Computed values

With r²SCAN, we obtain for Hf2Ti2Cu3 (No. 191) a heat of formation of -0.10 eV per atom.
Calculations on zinc-blende AlAs (F-43m) with r²SCAN yield an average volume per atom of 22.9 Å³ per atom. Experiment gives it a volume of 22.67 Å³/atom (diffraction).
Calculations on LiPd2InO6 (No. 12) with r²SCAN yield a heat of formation of -1.03 eV per atom.
Calculations on tetragonal triiron boride (No. 82) with r²SCAN yield a D_calc of 7.50 g/cm³, a formation energy with respect to competing phases of 38 meV atom⁻¹, an E_coh of 5.19 eV per atom and a DOS at the Fermi level of 0.50 per eV per atom. As measured, it has a density of 7.3 g/cm³ (tetragonal, theoretical density).